## tetragonal Mg1 N2 Ti1 (space group I41/amd, no. 141)
r2SCAN meta-GGA results
mean atomic volume: 9.7 Å³ per atom

## cubic Rh1 Y1 Zn4 (space group F-43m, no. 216)
DFT (PBEsol) results
mean atomic volume: 15.1 Å³ per atom

## trigonal Cu1 S2 Y1 (space group P3m1, no. 156)
DFT (PBEsol) results
mean atomic volume: 19.5 Å³ per atom
experimental value: Cu1 S2 Y1 (Pnma): volume 21.06 Å³/atom (diffraction)

## palmierite-type Sr3V2O8, (0001)-plane biaxial strain: +1.5%
DFT (PBEsol) results
mean atomic volume: 14.2 Å³ per atom
experimental value: unstrained Sr3V2O8 (R-3m): volume 14.10 Å³/atom (diffraction)

## tetragonal Ag5 As1 Sc1 (space group P4/mmm, no. 123), (001)-plane biaxial strain: +1%
DFT-LDA results
mean atomic volume: 18.3 Å³ per atom

## filled skutterudite LaRu4Sb12, uniaxial strain ε = +0.75% along [001]
PET-OMAD-S (machine-learned potential) results
mean atomic volume: 23.5 Å³ per atom

## tetragonal Co1 Ni2 Ti1 (space group P4/mmm, no. 123)
r2SCAN meta-GGA results
mean atomic volume: 11.4 Å³ per atom

## G-phase MnAl12
r2SCAN meta-GGA results
mean atomic volume: 15.6 Å³ per atom

## monoclinic C4 F12 O5 Sb2 (space group C2/c, no. 15), P = 1 GPa
r2SCAN+D4 results
mean atomic volume: 12.9 Å³ per atom
experimental value: C4 F12 O5 Sb2 (C2/c) at ambient pressure: volume 14.76 Å³/atom (diffraction)

## rhombohedral S8 Ti3 Zr1 (space group R-3m, no. 166)
rVV10 results
mean atomic volume: 21.1 Å³ per atom

## Ni4Pt4Cu (space group I4/mmm), +1.5% biaxial strain in the (110) plane
EAM (force field) results
mean atomic volume: 12.5 Å³ per atom

## orthorhombic Pd1 Zn4 (space group Immm, no. 71)
HSE06 hybrid DFT results
remark: doubtful: it relaxed to a cell whose proportions differ from the given one's by over 8%
mean atomic volume: 14.7 Å³ per atom

## scheelite-type SrMoO4 (space group I41/a, no. 88), P = 16 GPa
vdW-DF2 results
mean atomic volume: 13.3 Å³ per atom
experimental value: SrMoO4 (I41/a) at ambient pressure: volume 14.55 Å³/atom (diffraction)

## triclinic S7 Sb2 (space group P-1, no. 2), (001)-plane biaxial strain: -2%
r2SCAN+D3(BJ) results
mean atomic volume: 25.6 Å³ per atom

## rhombohedral Cd1 Hg7 Te8 (space group R3m, no. 160)
DFT (PBEsol) results
mean atomic volume: 34.6 Å³ per atom

## tetragonal Ag1 Al1 O4 Sn1 (space group I-4, no. 82)
MACE-MPA-0 (machine-learned potential) results
mean atomic volume: 16.7 Å³ per atom